First-principles data

## Hf₃TaS₂Te₅Se (Pm, #6)
r2SCAN+D3(BJ) results
volume: 27 Å³ per atom

## Xe (Fm3̄m, #225), input structure in space group R3̄m
PET-OMat-S+D3(BJ) (machine-learned potential) results
volume: 63 Å³ per atom

## Si₃Ge₄ (C2/m, #12), P = 4 GPa
PET-OMat-S (machine-learned potential) results
volume: 21 Å³ per atom

## Fe₃Ge (Fm3̄m, #225), spin-paired calculation
DFT-r2SCAN results
volume: 11 Å³ per atom
observed: Fe3Ge (P63/mmc): volume 12.21 Å³/atom (diffraction)

## Ag4Pt (R-3m)
DFT (LDA) results
volume: 16 Å³ per atom

## PbSbSe₂I (C2/m, #12), P = 6 GPa
DFT-PBEsol results
volume: 28 Å³ per atom

## PtCo₃ (Pm3̄m, #221), biaxially strained by -0.8% in the (110) plane
PET-OMat-S (machine-learned potential) results
volume: 11 Å³ per atom

## B₅PAs₃Sb (R3m, #160), biaxially strained by +3% in the (101̄0) plane
DFT-PBEsol results
volume: 15 Å³ per atom